Computed values

Calculations on a 2D slab of hexagonal MoSeTe (space group P6_3mc, #186) (1L) with PET-OMAD-S+D3(BJ) (machine-learned potential) yield a cleavage energy of 1.0 J m⁻².
Calculations on a nitrogen atom occupying an oxygen lattice site (N_O) (site 6 of 7) in monoclinic W3MoO12 (space group Cm, #8) (N doping level: 8.33%) with PBEsol yield a net magnetic moment of the simulation cell (spin only) of 1 μ_B and a largest atomic spin magnetic moment of 0.430 μ_B.
With PBE0, we obtain for tetragonal ScInN2 (space group P4/mmm, #123) a calculated smallest direct gap of 2.768 eV.
Calculations on a 2D slab of 1T-titanium(IV) selenide (3-layer stack) with LDA yield a density of states N(E) averaged over approximately E_F ± 0.2 eV of 0.307 states/eV per atom.
Calculations on Pb substituting for Ti (site 1 of 2) in Ti4C3 (space group C2/m) (under +3% of biaxial strain in the (10-10) plane, 25% Pb) with AM05 yield a density of states N(E) averaged over approximately E_F ± 0.4 eV of 0.556 states/eV per atom.
Calculations on trigonal PtSSe (space group P-3m1, #164) with vdW-DF-C09 yield a density of states N(E) averaged over approximately E_F ± 0.4 eV of 0.204 states/eV per atom.
With SevenNet-0+D3(BJ) (machine-learned potential), we obtain for monoclinic ZrTi3SO7 (space group Cm, #8) a highest Γ-point phonon frequency of the simulation cell of 807.7 cm-1.
With PBEsol, we obtain for the (100) face of tetragonal HgTe (mercury(II) telluride) (space group I-4m2, #119) (8.8 Å thick) a surface energy γ of 0.2 J m⁻².
Calculations on hexagonal TaNbP2 (space group P-6m2, #187) with PBE yield a density of states N(E) averaged over approximately E_F ± 0.2 eV of 0.169 states/eV per atom and a Fermi velocity averaged over the Fermi surface of 3.715 10⁵ m/s.
Calculations on rhombohedral Al5P3As2 (space group R3m, #160) with PBEsol yield an a of 3.927 Å and a c lattice constant of 48.09 Å.
Calculations on a neutral vacant magnesium site (Va_Mg) in cubic Mg4SnSiO8 (space group F-43m, #216) (supercell size: 28 atoms) with revTPSS yield a net magnetic moment of the simulation cell (spin only) of 2 μ_B and a largest atomic spin magnetic moment of 0.415 μ_B.
With PET-OMat-S (machine-learned potential), we obtain for the (010) marcasite-type iron diselenide surface (8.7 Å thick) a surface energy γ of 0.8 J m⁻².
Calculations on the (010) MnP-type nickel monogermanide surface (3.4 Å thick) with LDA yield a mean distance to the closest neighbouring atom of 2.326 Å, a geometric slab thickness excluding atomic radii of 2.598 Å and a minimum interatomic distance of 2.326 Å.
With PBEsol, we obtain for hexagonal TiW2CN2 (space group P-6m2, #187) an E_form of -0.9 eV/atom.
Calculations on the (100) orthorhombic Ga5PAs2Sb2 surface (space group Imm2, #44) (6.3 Å thick) with PET-MAD-S 1.6 (machine-learned potential) yield a surface energy γ of 0.7 J m⁻².
With PET-OMat-S (machine-learned potential), we obtain for Hf substituting for Ti in Ti6Ni16Ge7 (space group Fm-3m) (1 in 6) a substitution energy of -0.4 eV.
With PBEsol, we obtain for Sb substituting for Ge (10-fold site) in MoGe2 (space group Pnma) (6.25% Sb) an a of 6.395 Å, a unit-cell parameter b of 3.455 Å, a c lattice constant of 8.559 Å, a mean dopant–neighbour distance over the 10 closest atoms of 2.843 Å and a relative change in volume per atom of 1.823 %.
With PBE+D3(BJ), we obtain for monoclinic Sb2SSeTe (space group Pm, #6) an a of 7.033 Å, a unit-cell parameter b of 4.061 Å, a c lattice constant of 9.852 Å, a density of 5.867 g cm⁻³, a mean distance to the closest neighbouring atom of 2.760 Å and a conventional unit-cell parameter β of 104.1 deg.
With r2SCAN, we obtain for the (100) orthorhombic Ti3MoN2 surface (space group Imm2, #44) (4.1 Å thick) a WF of 3.5 eV.
Calculations on HfTiN2 (space group P4/mmm) with LDA yield a density of states N(E) averaged over approximately E_F ± 0.2 eV of 0.410 states/eV per atom and a Fermi velocity averaged over the Fermi surface of 7.407 10⁵ m/s.
With SevenNet-l3i5 (machine-learned potential), we obtain for the (11-20) surface of MgZnO2 (space group P3m1) (9.8 Å film) a surface energy γ of 1.1 J m⁻².
Calculations on a 2D slab of beta-anhydrous magnesium chloride (2-layer stack) with PBE+D3(BJ) yield an electron affinity of 2.3 eV.
Calculations on orthorhombic chromium(III) vanadate (space group Cmcm, #63) with PBE yield a largest atomic spin magnetic moment of 2.302 μ_B. When CrVO4 (Cmcm) is measured, the ordered moment is 2.1 μB (powder, for Cr, 4.2 K, low-resolution neutron diffraction).
With PBE, we obtain for trigonal Al2InGa3N6 (space group P31m, #157) a conduction-band effective mass of 0.21 m_0.